Within PBEsol, Y<sub>6</sub>Ge<sub>3</sub>Se<sub>2</sub>S (C2/m, No. 12) (-0.75% biaxial strain in the (001) plane) (remark: without LO-TO splitting) is found to have a highest Γ-point phonon frequency of 230 1/cm.

Within PBEsol, AuSnSb2 (Cmmm) (at 1 GPa) is found to have a N(E) within ~0.2 eV of E<sub>F</sub> of 0.449 states/eV per atom and a mean carrier speed at the Fermi energy of 9.464 10⁵ m/s.

Al<sub>2</sub>SbAs (P-4m2, No. 115) (1 + 1 superlattice) was studied in LDA, where its electron effective mass equals 0.13 m0.

LiIrO<sub>2</sub> (P-3m1, No. 164) was studied in LDA, where its theoretical E<sub>g</sub> equals 1.69 eV.

Within PET-OMat-S (machine-learned potential), In<sub>6</sub>NP<sub>4</sub>As (P3m1, No. 156) is found to have an E<sub>form</sub> of -0.10 eV/atom.

NaKSeO<sub>4</sub> (I-4, No. 82) was studied in PBEsol, where its G<sub>Hill</sub> equals 5.49 GPa, its Young's modulus E in the Hill approximation equals 15.30 GPa, its elastic modulus C<sub>11</sub> equals 39.24 GPa, its elastic modulus C<sub>12</sub> equals 20.96 GPa and its elastic modulus C<sub>13</sub> equals 19.69 GPa.

Ga4AsSb3 (I-42m) was studied in SevenNet-0 (machine-learned potential), where its average volume per atom equals 28.4 Å^3/atom.

Within PET-MAD-S 1.6 (machine-learned potential), MgCd<sub>4</sub>Se<sub>5</sub> (R3m, No. 160) is found to have a bulk modulus B of 48 GPa.

Within r2SCAN, In4BiSb3S12 (Pm) is found to have an average volume per atom of 24.5 Å^3/atom.

TaGe2 (P6222) was studied in HSE12s, where its average volume per atom equals 15.9 Å^3/atom. In experiments on it, the volume is 15.79 Å³/atom (diffraction).

B<sub>2</sub>NP (P-4m2, No. 115) (at 8 GPa) was studied in PBEsol (remark: without LO-TO splitting), where its highest Γ-point phonon frequency equals 942 1/cm.

CsRbH<sub>2</sub>Cl<sub>4</sub> (I422, No. 97) was studied in WC, where its G<sub>Hill</sub> equals 5.84 GPa, its Young's modulus E in the Hill approximation equals 15.11 GPa, its elastic modulus C<sub>11</sub> equals 19.54 GPa, its elastic modulus C<sub>12</sub> equals 11.79 GPa and its elastic modulus C<sub>13</sub> equals 7.28 GPa.

CaCuMgSi<sub>2</sub> (I-4m2, No. 119) was studied in PBEsol, where its lowest optical-branch frequency at the BZ center (negative for an imaginary mode) equals 134.1 1/cm.

BaBeSnO<sub>4</sub> (Cm, No. 8) was studied in LDA (remark: doubtful), where its direction-averaged hole mass m<sub>h</sub> (harmonic mean) equals 2.640 m0.

Within PET-OMAD-S (machine-learned potential), Ba2AuO2F (R-3m) is found to have a G<sub>Hill</sub> of 9.55 GPa, a Young's modulus E in the Hill approximation of 26.78 GPa, an elastic modulus C<sub>11</sub> of 75.41 GPa, an elastic modulus C<sub>12</sub> of 54.21 GPa, an elastic modulus C<sub>13</sub> of 38.59 GPa and an elastic modulus C<sub>33</sub> of 40.71 GPa.

Within BEEF-vdW, Ni<sub>5</sub>GaAs (P4/mmm, No. 123) is found to have an E<sub>form</sub> of -0.28 eV/atom.

CaAg<sub>2</sub>Sn<sub>3</sub> (P6/mmm, No. 191) was studied in MACE-MPA-0 (machine-learned potential), where its average volume per atom equals 26.5 Å^3/atom.

Within HSE06, Mg<sub>4</sub>Pt<sub>3</sub>AuGa<sub>2</sub> (C2, No. 5) is found to have a N(E) within ~0.4 eV of E<sub>F</sub> of 0.266 states/eV per atom.

Within AM05, LiCa<sub>2</sub>AlO<sub>4</sub> (I-42m, No. 121) is found to have a theoretical direct band gap of 3.931 eV.

Within PET-OMat-S (machine-learned potential), Y<sub>2</sub>Ir<sub>2</sub>Ag (Immm, No. 71) is found to have a lowest optical-branch frequency at the BZ center (negative for an imaginary mode) of 76.65 1/cm.

HfTaIn<sub>4</sub> (P4/mmm, No. 123) (+2% biaxial strain in the (001) plane, other dimensions held) was studied in r2SCAN, where its mean nearest-neighbor separation equals 2.954 Å, its minimum first-shell coordination distance d<sub>min</sub> of Ta equals 3.086 Å and its maximum first-shell Ta–neighbour separation r<sub>max</sub> equals 3.106 Å.

W<sub>2</sub>TiMoS<sub>8</sub> (Pmm2, No. 25) was studied in HSE06, where its N(E) within ~0.4 eV of E<sub>F</sub> equals 0.172 states/eV per atom.

Ba<sub>3</sub>Eu<sub>3</sub>Ca<sub>2</sub>Mg<sub>4</sub> (I4/mmm, No. 139) was studied in r2SCAN (remark: not the ground state), where its theoretical E<sub>g</sub> equals 0.00 eV.

Within r2SCAN+D3(BJ), Ga<sub>7</sub>P<sub>2</sub>As<sub>4</sub>Sb (R3m, No. 160) is found to have an E<sub>form</sub> of -0.40 eV/atom.

CaPtF (R-3m, No. 166) was studied in HSE06, where its theoretical direct band gap equals 1.088 eV.

RhNi<sub>2</sub>Co<sub>3</sub> (P4/mmm, No. 123) was studied in vdW-DF-cx, where its N(E) within ~0.2 eV of E<sub>F</sub> equals 1.384 states/eV per atom, its spin polarization P close to the Fermi level equals -56.95 % and its largest atomic spin magnetic moment equals 1.712 μ_B.

Within HSE06, TiW<sub>3</sub> (Immm, No. 71) is found to have a N(E) within ~0.2 eV of E<sub>F</sub> of 0.616 states/eV per atom and a mean carrier speed at the Fermi energy of 4.856 10⁵ m/s.

Within vdW-DF-cx, CsPN<sub>2</sub> (Fd-3m, No. 227) is found to have a theoretical direct band gap of 2.293 eV.

Within AM05, BaAg<sub>2</sub>HfSe<sub>2</sub>S<sub>2</sub> (C2, No. 5) is found to have a mixing enthalpy with respect to I222 BaAg<sub>2</sub>HfSe<sub>4</sub> and I222 BaAg<sub>2</sub>HfS<sub>4</sub> of 3.952 meV atom⁻¹.

InB<sub>2</sub>NSb<sub>2</sub> (Cm, No. 8) was studied in HSE03, where its average volume per atom equals 18.4 Å^3/atom.

Within r2SCAN, MgSnCl<sub>6</sub> (R-3, No. 148) is found to have a lowest optical-branch frequency at the BZ center (negative for an imaginary mode) of 95.19 1/cm, a relative permittivity ε<sub>r</sub> (electronic contribution, averaged over directions) of 3.433 and a zero-frequency electronic refractive index (directional average) of 1.853.

RbOsF<sub>6</sub> (R-3m, No. 166) was studied in HSE12 (remark: doubtful), where its electron effective mass equals 6.08 m0.